Computed values

Within HSE06@PBE, Li<sub>2</sub>S in No. 225 (lattice parameters set to Li<sub>2</sub>Se values) is found to have a calculated smallest direct gap of 4.603 eV. Within PET-OMat-S (machine-learned potential), D022 TaAl3 in I4/mmm is found to have a volume of 16 Å³ per atom. As measured, it has a volume of 15.75 Å³/atom (293 K, diffraction). NiLuBC in No. 129 was studied in PBE, where its density of states within about 0.2 eV of the Fermi level equals 0.193 states/eV per atom. SiC in P3m1 (at 5 GPa) was studied in GFN1-xTB (tight binding), where its volume equals 11 Å³ per atom. As measured, SiC (27-layer polytype, R3m) at ambient pressure has a volume of 10.34 Å³/atom (diffraction).